Comparing methods with experiment: volume

CsTmZnTe3 (Cmcm). Calculations give 35.58 Å³/atom with MS2, 32.65 Å³/atom with DFT-LDA, 36.46 Å³/atom with PBE0, 40.19 Å³/atom with BLYP, 34.36 Å³/atom with GGA-PBEsol, 37.01 Å³/atom with GGA-PBE, 36.19 Å³/atom with r2SCAN meta-GGA and 36.54 Å³/atom with HSE06 hybrid DFT. Experiment gives 34.86 Å³/atom (153 K, diffraction).

C6H6N2O2 (P21/c). Calculations give 8.69 Å³/atom with r2SCAN+rVV10. Experiment gives 9.28 Å³/atom (296 K, diffraction) and 10.03 Å³/atom (298 K, diffraction).

MnC2H3PO6·2H2O (P21/c). Calculations give 8.66 Å³/atom with r2SCAN+U+rVV10. Experiment gives 8.90 Å³/atom (130 K, diffraction).

KOH (P21/c). Calculations give 14.11 Å³/atom with PBE0, 13.18 Å³/atom with GGA-PBEsol, 13.72 Å³/atom with AM05, 14.41 Å³/atom with GGA-PBE, 14.06 Å³/atom with HSE06 hybrid DFT, 13.59 Å³/atom with r2SCAN meta-GGA, 13.8 Å³/atom with MS2 and 13.43 Å³/atom with r2SCAN+D4. Measurements give 14.04 Å³/atom (diffraction).

GdPb3 (Pm-3m). Calculations give 29.63 Å³/atom with GGA-PBE, 28.19 Å³/atom with r2SCAN+rVV10 and 28.8 Å³/atom with r2SCAN meta-GGA. In the lab it is 28.13 Å³/atom (diffraction).

C6H8N6 (C2/c). Calculations give 8.61 Å³/atom with r2SCAN+rVV10. Measurements give 9.08 Å³/atom (173 K, diffraction).

NdCrO3 (Pnma). Calculations give 11.44 Å³/atom with r2SCAN+U+rVV10, 11.55 Å³/atom with r2SCAN+U, 11.45 Å³/atom with HSE06 hybrid DFT, 11.7 Å³/atom with GGA-PBE and 11.5 Å³/atom with r2SCAN meta-GGA. Measurements give 11.43 Å³/atom (diffraction) and 11.33 Å³/atom (diffraction).

C6H6NO6PZn (P21/m). Calculations give 10.08 Å³/atom with r2SCAN+rVV10. In the lab it is 10.35 Å³/atom (293 K, diffraction).